Formula  Symmetry  Case  Theory  Remark  Result  observed
Sc2Au2Zn3  C2/m  -  PET-MAD-S 1.6 (machine-learned potential)  -  volume 17.5 Å3/atom  -
MgTiAg4  Cmmm  +0.75% uniaxial deformation along [100]  DFT (r2SCAN)  -  a-axis length 4.842 Å; b 8.813 Å; unit cell dimension c 4.832 Å; density 8.112 g cm⁻³; nearest-neighbor distance averaged over all atoms 2.816 Å; minimum first-shell coordination distance d_min of Ag 2.811 Å  -
Mn4FePtNi4  P4mm  under biaxial strain of -0.8% in the (001) plane  PET-OMat-S (machine-learned potential)  doubtful: it relaxed to a cell whose proportions differ from the given one's by over 8%  volume 12.7 Å3/atom  -
Sr5CaO6  C2/m  -1% biaxial strain in the (010) plane  DFT (r2SCAN)  -  volume 16.5 Å3/atom  -
Pd10Au2SeS  I4/mmm  -  DFT (r2SCAN)  -  near-Fermi-level density of states (DOS, window half-width ≈ 0.4 eV) 0.615 states/eV per atom  -
PbZn4Se5  I4/mmm  -  hybrid DFT (HSE06)  -  near-Fermi-level density of states (DOS, window half-width ≈ 0.2 eV) 0.088 states/eV per atom  -
Co3Ni5  P4/mmm  -  DFT (r2SCAN)  -  theoretical electronic band gap 0.00 eV  -
Ti2NbRuN4  P-6m2  -  PET-OMat-S (machine-learned potential)  -  heat of formation -0.86 eV per atom  -
Ba2GeO4  I4/mmm  -  BEEF-vdW  -  optical reflectance for 589 nm light 15.02 %; index of refraction at 589 nm 2.265; extinction coefficient k at 589 nm 0.000; index of refraction at 193 nm 2.340; extinction coefficient k at 193 nm 0.950  Ba2GeO4 (orthorhombic, Pnma): refractive index 1.83 (at 589 nm, least principal value)
Nb2Sn3Ge  Fdd2  -  DFT (r2SCAN)  -  a-axis length 5.665 Å; b 18.44 Å; unit cell dimension c 9.843 Å; density 7.942 g cm⁻³; nearest-neighbor distance averaged over all atoms 2.817 Å; minimum first-shell coordination distance d_min of Ge 2.735 Å  -
W2SSe3  P3m1  -  RPA@r²SCAN  -  heat of formation -0.72 eV per atom  -
Co3Ag2Cu2  I4mm  -  SevenNet-l3i5 (machine-learned potential)  -  B_0 146 GPa  -
Ba2CuB2O6  R-3m  -  SOGGA  -  near-Fermi-level density of states (DOS, window half-width ≈ 0.4 eV) 0.203 states/eV per atom; spin polarization near the Fermi level -85.77 %; max. atomic spin moment m_s 0.648 μB  -
Zn2GaBiO6  R3  -  DFT (PBEsol)  -  G_H 66.61 GPa; E_Hill 177.0 GPa; elastic stiffness coefficient c11 293.6 GPa; elastic stiffness coefficient c12 146.3 GPa; elastic stiffness coefficient c13 112.7 GPa  -
TaWCo3Cu  R3m  -  DFT (PBEsol)  -  heat of formation -0.02 eV per atom  -
RuIr2Co  Pmmm  120° magnetic spiral  DFT-LDA  doubtful  ΔE with respect to the parallel-spin start 10.91 meV per Co atom  -
FeB-type manganese monoboride  Pnma  up-up-down-down magnetic structure  DFT (r2SCAN)  -  max. atomic spin moment m_s 2.133 μB  -
NbAu  P4/mmm  -  DFT (r2SCAN)  -  near-Fermi-level density of states (DOS, window half-width ≈ 0.2 eV) 0.751 states/eV per atom; average electron speed at the Fermi level 5.702 10⁵ m/s; G_H 69.07 GPa; E_Hill 185.0 GPa; elastic stiffness coefficient c11 264.7 GPa; elastic stiffness coefficient c12 128.8 GPa  -
BaSrPb2S4  P2/m  same cell size and shape as BaSrPb2Se4  PET-MAD-S 1.6 (machine-learned potential)  -  B_0 34 GPa  -
MnCo2Ga3  P4/mmm  -  HSEsol  doubtful: the run may have ended in a false, metastable or unconverged electronic or spin state  total magnetic moment per atom 0.60 Bohr magnetons per atom  -
Ag2SbOF5  Imm2  -  SOGGA  -  volume 18.7 Å3/atom  -
C4H5BrClN3  P-1  under biaxial strain of +1.5% in the (001) plane  r²SCAN+D3(BJ)  doubtful  hole effective mass (harmonic mean over directions) 1.785 m₀  -
americium(IV) oxide  Fm-3m  under biaxial strain of +0.75% in the (001) plane  DFT (r2SCAN)  -  volume 13.1 Å3/atom  unstrained AmO2 (Fm-3m): volume 12.95 Å³/atom (diffraction)
Ca4Ni4Cd  C2/m  -  DFT (PBEsol)  -  near-Fermi-level density of states (DOS, window half-width ≈ 0.2 eV) 0.522 states/eV per atom  -